Computed values

With DD-PBE0, we obtain for Ca3HfTiO7 (calcium hafnium titanium oxide) (I4mm) (under 12 GPa) a computed direct band gap of 4.136 eV.
With rVV10, we obtain for C10H12P2O4 (P-1) (under 0.5 GPa) a me* of 1.55 m₀.
Calculations on the Zr-Pt-Cu compound Zr4PtCu (I422) with r²SCAN yield a computed energy band gap of 0.0 eV.
Calculations on the Y-Pt-Zn compound YPt2Zn3 (P6/mmm) with GGA-PBEsol yield a formation energy from the elements of -0.7 eV/atom.
Calculations on Cu2ZnSnSe2Te2 (C2) (+0.75% uniaxial deformation along [001]) with GGA-PBEsol yield a cell volume per atom of 25 A^3/atom.
With LDA, we obtain for SrPd4O8 (strontium palladium oxide) (R-3m) ((0001)-plane biaxial strain: +3%) (remark: doubtful: the average over energy may be far from the value at the Fermi level itself, and can even change the other way) a near-Fermi-level density of states (DOS, window half-width ≈ 0.4 eV) of 0.746 states/eV per atom.
Calculations on Sr3MoO6 (strontium molybdenum oxide) (C2/m) (under 10 GPa) with r²SCAN yield an E_onset (α = 10 μm⁻¹) of 3.287 eV, a 589 nm reflectivity of 16.24 %, an index of refraction n for 589 nm light of 2.350, an optical extinction coefficient at a wavelength of 589 nm of 0.000, an index of refraction n for 193 nm light of 1.807 and an optical extinction coefficient at a wavelength of 193 nm of 0.090.
Calculations on FeWCl7 (P1) with rev-vdW-DF2 yield a net magnetization of 0.3 μB per atom.
With GGA-PBEsol, we obtain for PbGe9 (lead germanide) (I-4m2) ((100)-plane biaxial strain: -0.5%) a cell volume per atom of 24 A^3/atom.
With HSE, we obtain for TaCo5Zn4 (P4/mmm) (remark: doubtful: the cell isn't fully relaxed) a near-Fermi-level density of states (DOS, window half-width ≈ 0.2 eV) of 0.257 states/eV per atom, a spin polarization P close to the Fermi level of 26.00 % and a largest local spin magnetic moment μ_spin of 2.123 μ_B.
Calculations on chlorine (Cl) (Cmce) (under 1.5 GPa) with HSE06+D3 yield an a of 6.207 Å, a lattice parameter b of 4.144 Å, a length of lattice vector c of 8.095 Å, a mass per unit volume of 2.262 g/cm³, an avg. NN distance rNN of 1.970 Å and a minimum distance from Cl to its nearest neighbors of 1.970 Å. In experiments on Cl (Cmce), a = 6.24, b = 4.48, c = 8.26 Å (113 K, diffraction, on the paper's own axes). In experiments on Cl2 (orthorhombic, Cmce) at ambient pressure, the density is 2.09 g/cm³.
Calculations on stannite-type Cu2CdSnTe4 (+1.5% uniaxial deformation along [100]) with r²SCAN0 yield a computed energy band gap of 1.4 eV.
Calculations on Ti3Cu2AgS8 (titanium copper silver sulfide) (R-3m) with r²SCAN+SOC yield a formation energy from the elements of -1.1 eV/atom.
Calculations on TiSiGe (Fdd2) (+2% uniaxial deformation along [100]) with optB88-vdW yield a near-Fermi-level density of states (DOS, window half-width ≈ 0.2 eV) of 0.363 states/eV per atom.
Calculations on the V-Cr-Fe-Pt compound VCrFe4Pt18 (I4/mmm) ((001)-plane biaxial strain: -2.4%) with GGA-PBEsol (remark: not the ground state) yield a cell volume per atom of 14 A^3/atom.
Calculations on CrAsSe4 (C2/m) (magnetic configuration: parallel) with LDA yield a cell volume per atom of 20 A^3/atom.
Calculations on L10 CoPt (P4/mmm) (+1.5% biaxial strain in the (001) plane) with GGA-PBEsol (remark: doubtful) yield a magnetocrystalline anisotropy energy (positive for an easy axis) of 0.490 meV per atom and a MAE per unit volume (positive for easy-axis anisotropy) of 5.992 MJ/m³. Measurements on unstrained CoPt (P4/mmm) find a magnetic anisotropy constant of 4.9 MJ/m³.
Calculations on Ga2Te2S3 (C2/m) with rev-vdW-DF2 yield a cell volume per atom of 26 A^3/atom.
With r²SCAN, we obtain for InGa6As7 (indium gallium arsenide) (R3m) ((0001)-plane biaxial strain: -2.4%, cell clamped out of plane) a computed energy band gap of 0.7 eV.
With rVV10, we obtain for C10H24P2O4 (C2/m) (+2% uniaxial strain along [001]) an a of 12.18 Å, a lattice parameter b of 8.562 Å, a length of lattice vector c of 8.161 Å, a mass per unit volume of 1.201 g/cm³, an avg. NN distance rNN of 1.213 Å and a minimum distance from O to its nearest neighbors of 1.270 Å.
Calculations on Ga2BN3 (Imm2) (under 2.5 GPa) with GGA-PBEsol yield a lowest zone-center optical phonon frequency (negative if imaginary) of 176.9 cm⁻¹.
Calculations on Rb2PbSe2O8 (R-3m) with r²SCAN yield a me* of 0.61 m₀.
Calculations on α-MoB2 (P6/mmm) (-1.5% biaxial strain in the (11-20) plane) with PET-MAD-S 1.6 (machine-learned potential) yield a cell volume per atom of 9 A^3/atom. In the lab, unstrained MoB2 (P6/mmm) shows a volume of 8.14 Å³/atom (diffraction).
Calculations on C10H9N3 (P-1) (under 2 GPa) with PET-OMAD-S+D3(BJ) (machine-learned potential) yield a cell volume per atom of 8 A^3/atom. Experiment gives C10H9N3 (P-1) at ambient pressure a volume of 10.40 Å³/atom (200 K, diffraction).